Calculated properties

At the revPBE+D3(BJ) level, MgCd2Zn3O6 in Cm (remark: doubtful: it includes the strain energy of another functional's geometry) shows a mixing enthalpy with respect to R3m MgZnO2 and R3m CdZnO2 of -3.138 meV atom⁻¹.
At the PBE+D3(BJ) level, TaWSe4 (tantalum tungsten selenide) in C2/m shows a formation energy of -0.67 eV per atom.
According to HSE06@PBE, rock-salt RbH (1 1 0) in Fm-3m (6.3 Å thick) has a theoretical band gap of 2.88 eV. Measurements on bulk RbH (Fm-3m) find a band gap of 4.91 eV (powder, optical transmission).
According to MACE-MPA-0 (machine-learned potential), an O(C) center (site 2 of 3) in Ti8C5 (titanium carbide) in R-3m (on 1 of 20 sublattice sites) has an energy of substitution of -3.93 eV.
At the MACE-MPA-0 (machine-learned potential) level, Cu3Ti-type Cu3Sn shows a cell volume per atom of 14.4 Å3/atom. In the lab, it shows a volume of 14.05 Å³/atom (diffraction).
According to HSE, the (100) surface of Ga2S3 in Imm2 (9.1 Å film) has an ionization potential of 6.67 eV.
According to PBE0, GeSiO4 (1 1 0) in I4_1md (8.6 Å thick) has an ionization potential of 10.20 eV.
At the MACE-MPA-0 (machine-learned potential) level, SnGeSi2O8 in Cmm2 shows a bulk elastic modulus of 229 GPa.
According to GGA-PBEsol, intermetallic Ti2MnCo in P4/mmm has a lattice parameter along the a axis of 2.933 angstrom, a unit cell dimension c of 5.838 angstrom, a mass density of 6.928 g/cc, a mean NN distance of 2.527 angstrom and a min. internuclear distance of 2.517 angstrom.
At the r²SCAN level, a neutral Sr vacancy in SrSnP in P4/nmm (24-atom cell) shows a mean outward relaxation of the nearest neighbours around the defect of 0.013 angstrom and a displacement d_max of the most displaced host atom of 0.060 angstrom.
At the HSE06@PBE level, an atomically thin sheet of Ga2SeS in P3m1 (layer count 1) shows a theoretical Eg (direct) of 3.232 eV.
At the r²SCAN level, Ni2ZnGe (nickel zinc germanide) in Fm-3m shows an average DOS within approximately ±0.4 eV of the Fermi level of 0.468 states/eV per atom.
According to PET-MAD-S 1.6 (machine-learned potential), a neutral N(i) center in ThPt2Si2 (thorium platinum silicide) in Immm ((100) biaxial strain ε = -1.2%, 25-atom cell, relative to the pure elements) has an energy of formation of 0.75 eV.
According to GGA-PBE, Ag2GaAlO4 (silver gallium aluminum oxide) in P-3m1 has a cell volume per atom of 11.9 Å3/atom.
At the GGA-PBE level, Zn substituting for Al (site 4 of 5) in CdAl7 in P2/m (3.57% Zn) shows an average DOS within approximately ±0.4 eV of the Fermi level of 0.412 states/eV per atom.
At the GGA-PBE level, PbRu3O8 (lead ruthenium oxide) in Cmmm shows an average DOS within approximately ±0.4 eV of the Fermi level of 0.624 states/eV per atom.